Calculated properties

With r2SCAN+U, we obtain for MnInAlF6 (P312) a hole eff. mass (ab plane) of 2.2 m₀ and an effective mass of holes in the c direction of 1.5 m₀.

With r2SCAN, we obtain for TiV2C2 (R-3m) an average atomic basin volume of titanium from Bader analysis of 7.8 Å^3, an average atomic basin volume of vanadium from Bader analysis of 11.2 Å^3 and an average atomic basin volume of carbon from Bader analysis of 11.4 Å^3.

With r2SCAN+U, we obtain for F$_2$Fe$_3$O$_4$ (C2/m, no. 12) a NN Fe–O separation of 1.85 angstrom and a NN Fe–F separation of 1.99 angstrom.

With r2SCAN, we obtain for PTeTi$_2$ (R3m, no. 160) a N(E$_F$) including spin-orbit coupling of 0.65 per eV per atom.

With r2SCAN, we obtain for Hf$_3$NZr (Cm, no. 8) an average net Bader charge per Hf atom of 0.51 e, an average net Bader charge per Zr atom of 0.44 e and an average net Bader charge per N atom of -1.98 e.

With r2SCAN, we obtain for ScTiAl6 (P4/mmm) a R at λ = 450 nm of 55 %, a R at λ = 550 nm of 57 %, a R at λ = 633 nm of 53 % and a R at λ = 650 nm of 52 %.

With r2SCAN+rVV10, we obtain for Cl$_4$Si (P2$_1$/c, no. 14) a per-atom electron population of the occupied Si(3p) states of 1.9, a per-atom electron population of the occupied Cl(3p) states of 5.3 and a mean energy of the filled chlorine 3p states measured from the valence band edge of -1.53 eV.

With r2SCAN shifted to the HSE06 gap, we obtain for KO$_8$PdS$_2$ (C2/m, no. 12) a refractive index in the long-wavelength limit of 1.87, an ε$_∞$ of 3.50, a refractive index at 589 nm of 2.00, an optical birefringence (λ → ∞) of 0.175, a birefringence at 589 nm of 0.233 and an absorption threshold for vertical transitions at α = 1 μm⁻¹ of 2.64 eV.

With r2SCAN, we obtain for Li$_2$PbSe$_4$Si (Cm, no. 8) an electron effective mass m* of 0.38 m₀.

Calculations on B$_2$Ba$_3$Pt$_7$ (R-3m, no. 166) with r2SCAN yield a width of the hyperbolic region of 0.00 eV and an average interband ε₂ between 800 and 2500 nm of 36.

With r2SCAN+rVV10, we obtain for C$_4$H$_2$KN$_5$O$_6$ (P2$_1$/c, no. 14) a C$_{46}$ of -2.5 GPa.

With r2SCAN+rVV10, we obtain for Cm$_2$SiCl$_2$ (P-3m1, no. 164) an electron DOS mass m$_{de}$ of 0.62 m₀, a N$_c$ at 300 K of 1.2e+19 per cm³, a spacing of the two lowest conduction bands in the spin channel of the CBM of 0.00 eV, a valence-band hole effective mass of 1.2 m₀, a density of states effective mass of holes of 2.4 m₀ and a valence band effective density of states N$_v$ at 300 K of 9.6e+19 per cm³.

With r2SCAN, we obtain for Au$_4$InLa$_5$ (P4/mmm, no. 123) a volume-normalised absorption cross-section of a small spherical particle in water over 400–700 nm of 28 μm²/μm³ and a volume-normalised absorption cross-section of a small spherical particle in water over 700–1350 nm of 6.2 μm²/μm³.

With r2SCAN+rVV10 shifted to the HSE06 gap, we obtain for Y4Te3Se2S2 (C2/m) a refractive index in the long-wavelength limit of 2.75, an ε$_∞$ of 7.57, a refractive index at 589 nm of 3.21, an optical birefringence (λ → ∞) of 0.256, a birefringence at 589 nm of 0.753 and an absorption threshold for vertical transitions at α = 1 μm⁻¹ of 2.13 eV.

With r2SCAN+rVV10, we obtain for CdAl2Br8 (C2/m) an average net Bader charge per Cd atom of 1.10 e, an average net Bader charge per Al atom of 2.36 e and an average net Bader charge per Br atom of -0.73 e.

With r2SCAN+rVV10, we obtain for La$_4$S$_8$Y$_3$ (C2/m, no. 12) an E$_{form}$ of -2.37 eV/atom.

Calculations on BaLa$_5$S$_6$ (C2/m, no. 12) with r2SCAN+rVV10 yield an electric field gradient V$_{zz}$ at Ba of -0.71 ×10²¹ V/m², a Ba-site field-gradient asymmetry parameter of 0.03, a magnitude of C$_Q$(Ba) of 4.03 MHz and a highest-frequency Ba NQR line of 2.02 MHz.

With r2SCAN+U, we obtain for ClF$_6$Rb$_2$W (P1, no. 1) a ΔE to next VB (same spin) of 0.26 eV and a separation of the valence-band edges of the two spin channels of 0.26 eV.

With r2SCAN+rVV10 shifted to the HSE06 gap, we obtain for C12H10Na2O6P2 (C2/c) an absorption threshold for vertical transitions at α = 1 μm⁻¹ of 4.04 eV, a theoretical offset of the absorption onset above the band gap of 0.03 eV, an absorption threshold for vertical transitions at α = 10 μm⁻¹ of 4.06 eV, an optical absorption coefficient for vertical transitions at a wavelength of 589 nm of 0.00 per μm and an ideal solar conversion efficiency of a 0.5 micron thick PV cell without phonon-assisted absorption of 0.0 %.

Calculations on GaRu$_2$Zr (P4/mmm, no. 123) with r2SCAN yield a V/N of 15.4 Å^3/atom.

With r2SCAN+rVV10, we obtain for N$_2$O$_6$Pt (P2$_1$/c, no. 14) an average net Bader charge per Pt atom of 1.09 e, an average net Bader charge per N atom of 0.89 e and an average net Bader charge per O atom of -0.48 e.

With r2SCAN+rVV10, we obtain for Bi$_2$Cs$_3$ (C2/c, no. 15) a volume-normalised absorption cross-section of a small spherical particle in water over 400–700 nm of 6.7 μm²/μm³ and a volume-normalised absorption cross-section of a small spherical particle in water over 700–1350 nm of 3.0 μm²/μm³.

With r2SCAN, we obtain for Ni5CuGa2 (Pbam) a product of resistivity and electron mean free path along the least favourable axis of 16.7 ×10⁻¹⁶ Ω m² and a transport spin polarisation of 32 %.

Calculations on RhS$_3$U (Pnma, no. 62) with r2SCAN yield a V/N of 18.7 Å^3/atom. As measured, it has a volume of 18.34 Å³/atom (diffraction).

Calculations on BiCs$_4$Rb$_2$Sb (P-6m2, no. 187) with r2SCAN+rVV10 yield an average net Bader charge per Cs atom of 0.62 e, an average net Bader charge per Rb atom of 0.67 e, an average net Bader charge per Bi atom of -1.89 e and an average net Bader charge per Sb atom of -1.94 e.

With r2SCAN+rVV10 shifted to the HSE06 gap, we obtain for Br$_6$HgRb$_2$Se (I4/mmm, no. 139) a RI at 589 nm (polarization ⊥ c) of 2.92 and a refractive index along the c axis at 589 nm of 3.61.

With r2SCAN, we obtain for AlW (Fd-3m, no. 227) an unscreened plasma frequency of 2.95 eV, an rms electron group velocity at E$_F$ of 5.30 ×10⁵ m/s and a ρ$_0$ × λ of 33.6 ×10⁻¹⁶ Ω m².

Calculations on Y2PdTe (R3m) with r2SCAN+rVV10 yield a N(E$_F$) including spin-orbit coupling of 0.32 per eV per atom.

Calculations on CuFeO$_4$Rh (P4$_1$22, no. 91) with r2SCAN+U yield an average net Bader charge per Cu atom of 1.16 e, an average net Bader charge per Fe atom of 1.90 e, an average net Bader charge per Rh atom of 1.38 e and an average net Bader charge per O atom of -1.11 e.

Calculations on Np$_3$S$_8$Tl$_3$U (R-3m, no. 166) with r2SCAN+rVV10 yield an E$_{form}$ of -1.53 eV/atom.

With r2SCAN+rVV10, we obtain for C$_{12}$H$_{12}$O$_6$P$_2$ (P2$_1$/c, no. 14) a m*$_h$,b of 3.5 m₀, a hole eff. mass (22° from [10−1]) of 4.0 m₀ and a hole eff. mass (14° from [101]) of 7.9 m₀.

Calculations on NaCa$_2$Al$_4$(CO$_3$)$_4$(OH)$_8$Cl (P4/nmm, no. 129) with r2SCAN+rVV10 yield an electron effective mass m* of 0.66 m₀.